Q: What does MACE-MPA-0 (machine-learned potential) give for Pb2SnCdSe4 in Pm, monoclinic (remark: without LO-TO splitting)?
A: The highest zone-center phonon is 175 cm⁻¹.

Task: estimate the PBEsol result for purple plague (AuAl2) in Fm-3m, cubic (biaxially strained by +2.4% in the (001) plane, cell otherwise fixed) (remark: without LO-TO splitting).
Answer: highest zone-center phonon 252 cm⁻¹

Task: estimate the r2SCAN+rVV10 result for ordered Sn0.5Ge1.5O3 in R3, rhombohedral (under 0.5 GPa) (remark: without LO-TO splitting).
Answer: highest zone-center phonon 675 cm⁻¹

Q: What does PBEsol give for Ga5Al2P3Sb4 in R3m (-3% biaxial strain in the (0001) plane) (remark: doubtful: differences from other cells or methods may come from unequal k-meshes, smearings or other settings; without LO-TO splitting)?
A: The highest zone-center phonon is 431 cm⁻¹.

Q: What does PET-OMAD-S (machine-learned potential) give for Ca2Pt3Cu in R-3m, rhombohedral (remark: without LO-TO splitting)?
A: The highest zone-center phonon is 242 cm⁻¹.

Task: estimate the r²SCAN result for CdRh2Zn in Fm-3m (remark: without LO-TO splitting).
Answer: highest zone-center phonon 213 cm⁻¹

Task: estimate the HSE06 result for ordered AlAs0.2Sb0.8 in R3m, rhombohedral (+3% strain applied along the [1-100] axis) (remark: without LO-TO splitting).
Answer: highest zone-center phonon 360 cm⁻¹

Task: estimate the PBEsol result for Ca3Mn2O5 in Immm, orthorhombic (remark: without LO-TO splitting).
Answer: highest zone-center phonon 623 cm⁻¹

Q: What does r²SCAN give for GeSi2 in I41/amd (at 0.5 GPa) (remark: without LO-TO splitting)?
A: The highest zone-center phonon is 493 cm⁻¹.

Q: What does PBEsol+D3 give for AgBiF4 in I4_1/amd, tetragonal (remark: without LO-TO splitting)?
A: The highest zone-center phonon is 424 cm⁻¹.

Q: What does MACE-MPA-0 (machine-learned potential) give for CdHg2In3Sb3S3 in Cm, monoclinic (remark: without LO-TO splitting)?
A: The highest zone-center phonon is 263 cm⁻¹.

Q: What does WC give for SrCu2Sn2 in C2/m, monoclinic (remark: without LO-TO splitting)?
A: The highest zone-center phonon is 217 cm⁻¹.

Q: What does SevenNet-l3i5+D3(BJ) (machine-learned potential) give for BaSrCa2Ge2 in Pmn21 (on the lattice of BaSrCa2Sn2) (remark: without LO-TO splitting)?
A: The highest zone-center phonon is 157 cm⁻¹.

Q: What does PBEsol give for zinc-blende indium(III) antimonide in F-43m, cubic (remark: without LO-TO splitting)?
A: The highest zone-center phonon is 173 cm⁻¹.
In experiments on InSb (F-43m), the highest zone-centre phonon is 184.8 cm⁻¹.

Task: estimate the SG4 result for zinc-blende gallium(III) arsenide (uniaxial ε_[111] = +3.6%, ε⊥ = 0) (remark: without LO-TO splitting).
Answer: highest zone-center phonon 257 cm⁻¹
In the lab, unstrained GaAs (F-43m) shows a highest zone-centre phonon of 268.2 cm⁻¹ (far-infrared ellipsometry).

Q: What does vdW-DF-cx give for MgScIrNi in F-43m, cubic (remark: without LO-TO splitting)?
A: The highest zone-center phonon is 331 cm⁻¹.

Task: estimate the r²SCAN result for Y4ZrTiZn6 in C2/m (remark: without LO-TO splitting).
Answer: highest zone-center phonon 188 cm⁻¹

Q: What does r²SCAN give for ordered Sc0.5Al0.5N in Pmn2_1, orthorhombic (remark: without LO-TO splitting)?
A: The highest zone-center phonon is 714 cm⁻¹.

Q: What does PBEsol give for NiSn in P6_3/mmc, hexagonal (remark: without LO-TO splitting)?
A: The highest zone-center phonon is 262 cm⁻¹.

Q: What does PBEsol give for ordered PbS0.25Se0.75 in R3m, rhombohedral (remark: without LO-TO splitting)?
A: The highest zone-center phonon is 233 cm⁻¹.

Q: What does MACE-MPA-0 (machine-learned potential) give for ScAgZnAl in F-43m, cubic (+3% isotropic strain within the (001) plane) (remark: without LO-TO splitting)?
A: The highest zone-center phonon is 237 cm⁻¹.

Task: estimate the PBEsol result for MnPd5 in P-62m, hexagonal (remark: not the ground state; without LO-TO splitting).
Answer: highest zone-center phonon 226 cm⁻¹

Q: What does PET-OMat-S (machine-learned potential) give for In2ScAlO6 in R-3, rhombohedral (remark: without LO-TO splitting)?
A: The highest zone-center phonon is 644 cm⁻¹.

Q: What does r²SCAN give for ZrFe4Au in F-43m, cubic (remark: without LO-TO splitting)?
A: The highest zone-center phonon is 356 cm⁻¹.

Task: estimate the r²SCAN result for La2Rh2Ag in P2/m, monoclinic (+2.4% isotropic strain within the (001) plane) (remark: without LO-TO splitting).
Answer: highest zone-center phonon 167 cm⁻¹

Task: estimate the MACE-MPA-0 (machine-learned potential) result for 4H-elemental silver in P6_3/mmc, hexagonal (-1.2% strain applied along the [11-20] axis) (remark: without LO-TO splitting).
Answer: highest zone-center phonon 147 cm⁻¹

Q: What does HSE06 give for TiTa2C2 in Immm, orthorhombic (at the lattice parameters of HfTa2C2) (remark: without LO-TO splitting)?
A: The highest zone-center phonon is 643 cm⁻¹.

Q: What does PET-OMat-S+D3(BJ) (machine-learned potential) give for CsAgHgSe2 in I-4m2, tetragonal (remark: without LO-TO splitting)?
A: The highest zone-center phonon is 151 cm⁻¹.

Q: What does SOGGA11 give for In5PAs4 in I-4m2 (+2.4% biaxial strain in the (001) plane) (remark: without LO-TO splitting)?
A: The highest zone-center phonon is 288 cm⁻¹.

Task: estimate the r2SCAN+rVV10 result for SnW4S3Se7 in P3m1 (remark: without LO-TO splitting).
Answer: highest zone-center phonon 344 cm⁻¹

Q: What does PBEsol give for ordered Mg0.75Hg0.25S in P-43m, cubic (under 1 GPa) (remark: without LO-TO splitting)?
A: The highest zone-center phonon is 355 cm⁻¹.

Q: What does PBEsol give for HfAu6Ga in P4/mmm, tetragonal (remark: without LO-TO splitting)?
A: The highest zone-center phonon is 136 cm⁻¹.